Computed values

## Pd₂Ni₃ (space group Immm), magnetic ordering: ferromagnetic
PBE results
volume per atom: 12.8 Å³ per atom

## rutile GeO2 (space group P42/mnm)
PBEsol results
volume per atom: 9.4 Å³ per atom
experiment: volume = 9.23 Å³/atom (diffraction)

## Nb4AlC3 (space group P63/mmc), -1.5% biaxial strain in the (11-20) plane
r2SCAN results
volume per atom: 12.7 Å³ per atom

## InGaAlP₃ (space group Imm2)
PBEsol results
volume per atom: 21.9 Å³ per atom

## zirconium mononitride (space group P6₃/mmc)
PBEsol results
volume per atom: 12.3 Å³ per atom
experiment: ZrN (Fm-3m): volume = 11.99 Å³/atom (diffraction)

## indium(III) antimonide
PBE results
volume per atom: 36.6 Å³ per atom
experiment: volume = 33.85 Å³/atom (diffraction)

## InGa₅P₆ (space group Cm), +3% (001) biaxial strain
PET-OMat-S+D3(BJ) (machine-learned potential) results
volume per atom: 21.7 Å³ per atom

## Cs₂Pb₂Cl₃Br₃ (space group P4mm)
PBEsol results
volume per atom: 38.3 Å³ per atom